Simulation summary

Calculations on In2Ti2O7 [C2/m] (-1% biaxial strain in the (001) plane) with CAM-B3LYP+SOC yield a calculated minimum direct energy gap of 8.021 eV, a strain energy of 1.991 meV atom⁻¹ and an average of the two in-plane principal stresses (tension taken as positive) of -2.349 GPa.
Calculations on Ba2LuPO6 [Fm-3m] with GGA-PBEsol (remark: doubtful) yield a directional harmonic mean hole mass ⟨1/mh*⟩⁻¹ of 1.844 m0.
Calculations on 4H-copper [P6₃/mmc, #194] with r²SCAN yield a lowest zone-centre optic mode frequency (negative when imaginary) of 81.40 cm^-1.
Calculations on Rb₂SeO₂F₄ [I4/m, #87] (in the Rb₂TeO₂F₄ lattice) with GGA-PBEsol (remark: without LO-TO splitting) yield a top zone-centre optical mode of 830 cm^-1.
Calculations on Pt9CdIn2 [P-3m1] with MS-PBEl yield a formation enthalpy of -0.30 eV atom⁻¹.
With r²SCAN, we obtain for Sn₂VTa [I4mm, #107] a density of states within about 0.4 eV of the Fermi energy of 0.740 states/eV per atom, a highest zone-center phonon frequency of the computed cell of 266.8 cm^-1 and a mixing energy relative to VSn and TaSn in the I4/mmm structure of 14.45 meV atom⁻¹.
With r²SCAN, we obtain for AlGa₄InSb₆ [P3m1, #156] (under uniaxial strain of -3% in the [112̄0] direction) a mean lateral strain ε_lat of 0.721 %.
With TASK, we obtain for AgRbBi2S4 [C2] a directional harmonic mean hole mass ⟨1/mh*⟩⁻¹ of 0.887 m0.
With HSE, we obtain for SnCu₂Sb [R3̄m, #166] (in the Au₂SnSb lattice) a density of states within about 0.2 eV of the Fermi energy of 0.425 states/eV per atom and a mean magnitude of the group velocity on the Fermi surface of 9.954 10⁵ m/s.
Calculations on InAu₂Ag₂La [Imm2, #44] with PBE0-1/3 (remark: doubtful: it includes the strain energy of another functional's geometry) yield a mixing energy relative to LaAg₄In and LaAu₄In in the F4̄3m structure of -27.44 meV atom⁻¹.
With r²SCAN, we obtain for Ga₂Zn₂ScSr [P3̄m1, #164] (in the SrYZn₂Ga₂ lattice) a calculated E_gap of 0.00 eV.
With HSE, we obtain for Sr2NCl [R-3m] (on the lattice of Ba2NCl) a calculated E_gap of 2.31 eV.
Calculations on wurtzite MgTe [P63mc] (at 2 GPa) with PET-MAD-S 1.6+D3(BJ) (machine-learned potential) yield a volume per atom of 31.5 Å3/atom. Experimentally, MgTe (P63mc) at ambient pressure has a volume of 33.00 Å³/atom (diffraction).
Calculations on Sn₆GeSi₃ [R3m, #160] with LDA yield a volume per atom of 28.4 Å3/atom.
With GGA-PBEsol, we obtain for Sn₂Pb₄SeTe₅ [P3m1, #156] a formation enthalpy of -0.37 eV atom⁻¹.
With vdW-DF-C09, we obtain for Ga₂Ir [Fm3̄m, #225] a calculated E_gap of 0.00 eV.